Computed values

[PET-MAD-S 1.6 (machine-learned potential)] AlCu intermetallic [Pmmn, no. 59], +1.2% biaxial strain in the (010) plane: cell volume per atom = 13 Å³ per atom [measured: unstrained AlCu (C2/m): volume 14.03 Å³/atom (diffraction)]